DFT results

PBEsol predicts that monoclinic Cd₆ZnSTe₆ (Cm) ((100)-plane biaxial strain: +1%) has a volume of 32 Å³ per atom.
In the lab, unstrained ZnTe (F-43m) shows a volume of 28.22 Å³/atom (diffraction). LDA predicts that cubic ZnTe (F4̄3m) ((110)-plane biaxial strain: -1%) has a volume of 27 Å³ per atom.
PW91 gives hexagonal ordered Ta₀.₅Nb₀.₅Co₃ (P6̄m2) a volume of 12 Å³ per atom.
PBEsol gives Fe2SeTe (P-6m2) (-1.5% uniaxial strain along [1-100]) a volume of 16 Å³ per atom.
MACE-MPA-0 (machine-learned potential) predicts that gamma′-Fe₃PdN ((001)-plane biaxial strain: -1.5%) has a volume of 11 Å³ per atom.
MACE-MPA-0+D3(BJ) (machine-learned potential) predicts that trigonal Ga₆SbAs₅ (P3m1) has a volume of 24 Å³ per atom.
PET-OMat-S (machine-learned potential) predicts that rhombohedral La₂Ag₁₇ (R3̄m) has a volume of 20 Å³ per atom.
PBEsol gives CsZnBr3 (P63/mmc) a volume of 31 Å³ per atom.
Experiment gives unstrained Pt3Ag (Pm-3m) a volume of 14.83 Å³/atom (diffraction). LDA predicts that L12 Pt₃Ag ((110)-plane biaxial strain: +1.5%) has a volume of 15 Å³ per atom.
vdW-DF-cx gives trigonal In₃As₂Sb (P3m1) a volume of 31 Å³ per atom.
r2SCAN gives trigonal Sn₂Si₄C₅Ge (P3m1) ((101̄0)-plane biaxial strain: +3.6%) a volume of 14 Å³ per atom.
GFN1-xTB (tight binding) predicts that Al4As3Sb (R3m) (+3.6% biaxial strain in the (10-10) plane) has a volume of 23 Å³ per atom.
r2SCAN predicts that monoclinic TaWC₂ (C2/m) has a volume of 11 Å³ per atom.
LDA gives hexagonal TaGe (P6₃/mmc) a volume of 21 Å³ per atom.
In the lab, unstrained ZnO (P63mc) shows a volume of 11.90 Å³/atom (298 K, diffraction). Tersoff (force field) predicts that wurtzite ZnO (+1% strain applied along the [112̄0] axis) has a volume of 12 Å³ per atom.
PBE predicts that WMoN2 (P-3m1) (+2% biaxial strain in the (11-20) plane) has a volume of 10 Å³ per atom.